Mn3ZnN (space group No. 221) by LDA => a 3.688 Å, theoretical density 8.081 g/cm^3, mean NN distance 1.997 Å, average distance from Zn to its 12 nearest neighbors 2.608 Å
WTi3C4 (space group No. 166) by PBE => a 3.064 Å, lattice constant c 30.18 Å, theoretical density 7.621 g/cm^3, mean NN distance 2.164 Å, minimum interatomic distance 2.157 Å
reidite (ZrSiO4) (space group No. 88) by PBEsol => a 4.740 Å, lattice constant c 10.45 Å, theoretical density 5.185 g/cm^3, mean NN distance 1.745 Å, minimum interatomic distance 1.668 Å; vs expt.: a = 4.776, c = 10.62 Å (diffraction), density = 5.19 g/cm³ (scheelite type)
GaP (space group No. 156) by PBE => a 3.882 Å, lattice constant c 6.390 Å
EuInCdSb2 (space group No. 156) by PBEsol => a 4.946 Å, lattice constant c 6.887 Å, theoretical density 7.087 g/cm^3, mean NN distance 2.988 Å, average distance from Eu to its 12 nearest neighbors 3.488 Å
HgP4 (space group No. 14), Si_P defect (next to 2 P), on 1 of 24 sublattice sites by r²SCAN => a 5.510 Å, lattice parameter b 5.212 Å, lattice constant c 7.856 Å, doped-site bond distance d_avg, averaged over the 2 nearest neighbours 2.251 Å, relative change in mean atomic volume -0.489 %
Sc3InGa2N6 (space group Cm) by r²SCAN => a 16.17 Å, lattice parameter b 3.150 Å, lattice constant c 5.466 Å
Hf5CN4 (space group No. 71) by PBEsol => a 3.194 Å, lattice parameter b 4.511 Å, lattice constant c 15.96 Å